Computed values

Compound, Symmetry, Method, Remark, Maximum zone-center phonon frequency (no LO-TO splitting) [1/cm], expt.
CdS2O7, P21/c, DFT (r2SCAN), without LO-TO splitting, 1320, -
CoAs2O4, P42/m, r2SCAN+U, without LO-TO splitting, 816, -
In2Pd2O7 pyrochlore, -, DFT (r2SCAN), without LO-TO splitting, 720, -
URb3F7, "Cm, #8", r2SCAN+U, without LO-TO splitting, 488, -
Cr3B7O13I, "F-43c, #219", r2SCAN+U, without LO-TO splitting, 1224, -
Cs2PtTeO6, P-3m1, DFT (r2SCAN), without LO-TO splitting, 698, -
PtCoSr2O6, "P-1, #2", r2SCAN+U, has imaginary modes; without LO-TO splitting, 709, -
CaWO4, P2/c, DFT (r2SCAN), without LO-TO splitting, 911, CaWO4 (I41/a): highest zone-centre phonon = 910 cm⁻¹ (spontaneous Raman)